With r2SCAN, we obtain for Mn3Pt5 intermetallic (Cmmm, No. 65) a ratio of the second-largest to the largest principal plasma energy of 0.95, a solar-weighted absorptance of a planar surface of 39 %, a visible light transmittance of a film 10 nm thick of 12 %, a localised surface plasmon Q factor (−ε1/ε2) for 633 nm light of 0.00, a reflectance at 633 nm of 57 % and a polarization-dependent reflectance difference (633 nm) of 2 points.
Calculations on a (21-30) slab of Y6FeBi2 intermetallic (P-62m, No. 189) with r2SCAN yield an E_surf of 0.90 J m-2.
Calculations on GaAlO3 (R-3) with HSE06 yield a calculated direct gap Eg^dir of 6.17 eV and a calculated band gap with SOC of 6.04 eV. When GaAlO3 (alloy, R-3c) is measured, the band gap is 6.45 eV (film, XPS energy-loss onset).
Calculations on ZnInCl3 (zinc indium chloride) (P1, No. 1) with r2SCAN yield a calculated band-gap energy of 3.60 eV.
With perturbation theory (r²SCAN), we obtain for Ga2GeS (I-42d, No. 122) (temperature: 900, bands: hse06, carriers: electrons, doping: 19) a high-frequency dielectric constant used as input to AMSET of 11.1.
With r2SCAN, we obtain for FeCo4Al5 intermetallic (P4/mmm, No. 123) a rigidity modulus of 123 GPa and a Young's modulus of 295 GPa.
Calculations on the (132) surface of SrCuScS3 (Cmcm) with r2SCAN yield an E_surf of 0.70 J m-2.
Calculations on Ti2Rh6H (titanium rhodium hydride) (Fm-3m, No. 225) with r2SCAN yield a ρ of 10.42 g cm⁻³, a ΔE vs. competing phases of -7 meV atom⁻¹, an atomization energy per atom of 5.54 eV atom⁻¹ and a DOS at the Fermi level of 0.50 per eV per atom.
With r2SCAN, we obtain for rock-salt HfB (Fm-3m) a ρ of 11.18 g cm⁻³, an atomization energy per atom of 6.78 eV atom⁻¹ and a DOS at the Fermi level of 0.512 per eV per atom. In experiments on it, the density is 12.8 g/cm³ (cubic, theoretical density).
With r2SCAN, we obtain for Ac3Pt7Cu2 intermetallic (R-3m, No. 166) a rigidity modulus of 53 GPa and a Young's modulus of 142 GPa.
With r²SCAN+U, we obtain for quadruple perovskite YCu3Cr4O12 a calculated band-gap energy of 0.00 eV.
With phonons at Γ and the response to a field (r²SCAN), we obtain for Ag2ZnSiTe4 (I-4, No. 82) an AMSET input static dielectric constant ε0 of 11.3 and an effective POP energy of 21 meV.
With r2SCAN, we obtain for HfCrAl intermetallic (Amm2, No. 38) a formation energy per atom of -0.25 eV atom⁻¹.
Calculations on La4Te7 (P-4b2) (temperature: 300) with r²SCAN+rVV10 yield a r2SCAN BTE 4ph share of heat-carrying phonon scattering at T = 300 K of 5.5 % and a cutoff MFP giving half of the total lattice thermal conductivity at 300 K by the BTE with the r2SCAN meta-GGA of 33.7 nm.
Calculations on Mg3MnTe4 (magnesium manganese telluride) (P-3m1, No. 164) with r²SCAN+rVV10 yield a rigidity modulus of 25 GPa and a Young's modulus of 65 GPa.
With linear response in r²SCAN, we obtain for Ho6BeS5 (holmium beryllium sulfide) (C2/m, No. 12) a total EPC strength of 0.29.
With r2SCAN, we obtain for Sr5Sn2As6 (Pbam) a calculated Kane energy EP of the lowest direct interband transition of 0.33 eV.
Calculations on NaAlSe2 (sodium aluminum selenide) (I4/mcm, No. 140) (element: Na) with r²SCAN, harmonic yield a single-axis r.m.s. atomic displacement √⟨u²⟩ of Na at T = 298 K (r2SCAN meta-GGA) of 0.217 Å.
With r2SCAN, we obtain for Mn14FeGa intermetallic (Cmmm, No. 65) a ρ of 6.51 g cm⁻³, a ΔE vs. competing phases of 31 meV atom⁻¹, an atomization energy per atom of 3.31 eV atom⁻¹ and a DOS at the Fermi level of 0.65 per eV per atom.
With HSE06, we obtain for Zn2SnGeP4 (I-4, No. 82) a maximum directional lattice thermal conductivity κ_lat at T = 300 K (BTE with HSE06 force constants) of 32.84 W/mK.
Calculations on Cd2ZnS3 (cadmium zinc sulfide) (Imm2, No. 44) with Boltzmann equation in r²SCAN+rVV10 yield a proportion of κL due to wave-like phonon tunnelling at 300 K (Boltzmann equation, r2SCAN) of 1.22 %, a max-to-min anisotropy ratio of the phonon thermal conductivity at 300 K from r²SCAN BTE calculations of 1.21, a lowest directional κL at 300 K (r2SCAN, phonon BTE) of 8.49 W/mK, a mean ratio of phonon line width to phonon frequency at 300 K (DFT-BTE, r2SCAN) of 0.95 % and a r2SCAN BTE lattice thermal conductivity at 300 K, averaged over x, y and z of 9.28 W/mK.
Calculations on AcCdIn intermetallic (C2/m, No. 12) with r2SCAN yield a bulk modulus K of 50 GPa.
Calculations on Li2Sn2S3 (lithium tin sulfide) (C2/m, No. 12) with HSE06 yield a calculated band-gap energy of 1.57 eV.
With r²SCAN+rVV10, we obtain for a (130) slab of CaCuAl4 intermetallic (Cmcm, No. 63) an E_surf of 1.31 J m-2.
Calculations on a (110) slab of AlN (aluminum nitride) (F-43m, No. 216) with r²SCAN+rVV10 yield an ionization energy of 5.85 eV. Measurements on AlN (P63mc) find an ionisation energy of 9.5 eV (air-exposed epitaxial film, unchanged after sputter and anneal, synchrotron ARUPS).
Calculations on HfCu4Cd (F-43m) with r2SCAN yield a ρ of 10.70 g cm⁻³, a ΔE vs. competing phases of -24 meV atom⁻¹, an atomization energy per atom of 3.99 eV atom⁻¹ and a DOS at the Fermi level of 0.12 per eV per atom.
Calculations on SrNb2O3(PO4)2 (R-3c, No. 167) with HSE06 yield an atomic volume of 13.4 Å³ per atom.
Calculations on Sr3Ta2O8 (strontium tantalum oxide) (R-3m, No. 166) with r²SCANh yield a net spin moment of 0.00 μ_B/atom.
Calculations on KAsTeO6 (P312) with r2SCAN yield a rigidity modulus of 35 GPa and a Young's modulus of 89 GPa.
With r2SCAN, we obtain for SmMnSi2 (samarium manganese silicide) (Cmcm, No. 63) an atomic volume of 17.9 Å³ per atom.
With r2SCAN, we obtain for Mg2PbSiP4 (I-4, No. 82) a ρ of 3.60 g cm⁻³, a ΔE vs. competing phases of 99 meV atom⁻¹ and an atomization energy per atom of 3.43 eV atom⁻¹.
Calculations on LuMgPb intermetallic (I4/mmm, No. 139) with anisotropic Eliashberg theory in r²SCAN yield an anisotropic Migdal–Eliashberg critical temperature Tc calculated with r²SCAN of 0.0 K.